Simulation summary

When Pd3Te2 [No. 155] is calculated with r2SCAN, the total solar absorptance of a smooth, flat surface is 41 %, the negative of the ratio of the real to the imaginary part of the permittivity at 633 nm is 0.25, the reflectivity at 633 nm is 55 % and the visible light transmittance of a film 10 nm thick is 29 %. We ran HSE06 on Li7Ag2As3 [I-4m2] and found that its atomic volume is 15 Å3/atom. We ran r2SCAN on ThCrB4 [Pbam] and found that its calculated band gap is 0.0 eV. When PbSbTe [No. 129] (no spin) is calculated with r2SCAN+rVV10, the ΔEf is -0.2 eV per atom. When GaAuP4 [No. 20] is calculated with r2SCAN, the energy above the lowest-energy combination of other phases is 82 meV/atom. We ran HSE06 on Rb3TeO3F3 [No. 146] and found that its calculated smallest valence-to-conduction band separation at the same k-point is 4.67 eV and its calculated SOC-corrected band gap is 4.67 eV. When As2Te3O11 [No. 2] is calculated with r2SCAN+D4, the ΔEf is -1.2 eV per atom. When K3RhGe [P4/nmm] is calculated with r2SCAN, the total magnetic moment per atom is 0.0 μB/atom. When KPt5C11N11 [No. 1] is calculated with HSE06, the calculated band gap is 4.0 eV. We ran r2SCAN, harmonic on RuVAs [No. 216] and found that its r2SCAN-calculated lowest optical vibrational frequency at Γ (minus sign for imaginary modes) is 217 1/cm, its largest vibrational wavenumber at the Brillouin-zone centre (r2SCAN, LO shift omitted) is 259 1/cm, its minimum r2SCAN phonon frequency at cell-doubling zone-boundary points (negative if imaginary) is 113 1/cm, its largest imaginary phonon frequency (r2SCAN, given as negative, 0 if none) is 0 1/cm, its highest phonon frequency calculated with r2SCAN is 337 1/cm and its average phonon frequency ⟨ω⟩ calculated with r2SCAN is 214 1/cm. When TlGe2IBr4 [No. 140] is calculated with r2SCAN, the highest hole effective mass in any crystal direction is 4.80 m_e, the hole DOS mass is 5.21 m_e, the splitting between the top two valence bands at the VBM is 0.30 eV and the smallest energy separation to the next band among states near the valence band maximum is 0.00 eV. We ran r2SCAN+rVV10, from the Fermi surface on AlCuRe [No. 129] and found that its mean plasma frequency is 4.26 eV. When Zn14I2O21 [No. 147] is calculated with r2SCAN, the total magnetic moment per atom is 0.0 μB/atom. We ran PBEsol on Ni3Si6As2P7 [No. 44] and found that its full-QHA αV/3 at 300 K (PBEsol) is 2.9 10⁻⁶/K and its degree of compensation of positive thermal expansion by NTE modes at T = 300 K, calculated with PBEsol is 49 %. When PdLi4H4 [No. 139] is calculated with PBEsol, the electron-phonon resistivity at 300 K along the direction of highest conductivity is 16.22 μΩ cm, the ratio of the resistivity along the least conductive direction to that along the most conductive is 183.73, the electron-phonon resistivity at 77 K in the Ziman approximation is 1.87 μΩ cm, the phonon-limited (1/ρ)(dρ/dT) at T = 300 K is 0.565 % per K, the Drude relaxation time at 300 K is 43.6 fs and the ħω_p (PBEsol) is 2.15 eV. When Mg2SrTeO6 [No. 63] (temperature: 300) is calculated with Boltzmann equation in PET-MAD, on a structure that the potential relaxed and DFT didn't, the off-diagonal share of the lattice thermal conductivity at 300 K in an MLIP-based BTE calculation is 4 %, the 4-phonon scattering normalised by total scattering for heat-transporting modes at 300 K (phonon Boltzmann equation, MLFF) is 4 % and the phonon mean free path at which the normalized cumulative κL reaches 0.5 (BTE with an MLFF, T = 300 K) is 24.7 nm. When TiNb4MoSn2 [P-4m2] is calculated with isotropic Eliashberg theory in PBEsol, the isotropic Migdal–Eliashberg critical temperature is 19.5 K. We ran r2SCAN on Pb3Ag2Ca3Li [No. 187] and found that its calculated density is 6.90 g/cm^3, its energy above the lowest-energy combination of other phases is 8 meV/atom, its cohesive energy (E_coh) is 2.95 eV per atom and its density of states at the Fermi energy is 0.19 per eV per atom. When LaBO3 [No. 160] is calculated with r2SCAN, the high-frequency dielectric constant is 3.75, the min ω_opt(Γ) is 114 1/cm, the maximum zone-center phonon frequency with LO-TO splitting is 1391 1/cm and the mean infrared-active phonon frequency is 185 1/cm. When RhLiGeO4 [No. 74] is calculated with r2SCAN, the calculated density is 5.63 g/cm^3, the energy above the lowest-energy combination of other phases is -58 meV/atom and the cohesive energy (E_coh) is 4.86 eV per atom. When RhLiGeO4 (spinel) is measured, the density is 5.55 g/cm³ (X-ray density). When cubic perovskite MgNaH3 is calculated with r2SCAN, the atomic volume is 11 Å3/atom. As measured, MgNaH3 (Pnma) has a volume of 11.38 Å³/atom (diffraction). We ran r2SCAN, of the electrons alone, at long wavelengths on ZnBeSe4C4N4 [No. 4] and found that its refractive index n is 1.755 and its optical anisotropy Δn is 0.326. We ran r2SCAN on ZrScH3 [No. 129] and found that its total magnetic moment per atom is 0.0 μB/atom. We ran r2SCAN, of the electrons alone, at long wavelengths on BaNaP [No. 194] and found that its optical anisotropy Δn is 0.136 and its refractive index n is 2.755. We ran r2SCAN on SiP2 [No. 164] and found that its ΔEf is 0.2 eV per atom. We ran r2SCAN+rVV10 on mitrofanovite Pt3Te4 [R-3m] and found that its total magnetic moment per atom is 0.0 μB/atom. We ran HSE06 on RaHBr [No. 187] and found that its calculated band gap is 4.0 eV. We ran r2SCAN+D4, from the optical spectrum on AcGeTe6 [No. 8] (wavelength: 633, thickness: 10) and found that its intraband plasma energy ħω_p is 5.41 eV. We ran r2SCAN+rVV10 on Mg2RuH6 [R-3] and found that its calculated band gap is 3.5 eV. We ran r2SCAN+rVV10 on LuBi2S4Cl [C2/m] and found that its total magnetic moment per atom is 0.0 μB/atom. We ran r2SCAN+rVV10 on In2TlSr [No. 123] and found that its ΔEf is -0.4 eV per atom. When Sc2TeS2 [No. 71] is calculated with r2SCAN, the total magnetic moment per atom is 0.0 μB/atom.